Ag-In-Sn compound AgIn₂Sn (Cmmm, #65) by DFT (LDA) -> DOS near EF (about ±0.2 eV) 0.469 states/eV per atom
SnSb (tin antimonide) (Pmna, #53), (001)-plane biaxial strain: -1% by SevenNet-l3i5 (machine-learned potential) -> volume per atom 28.6 Å^3/atom; vs measured: unstrained SnSb (Fm-3m): volume = 28.79 Å³/atom (diffraction)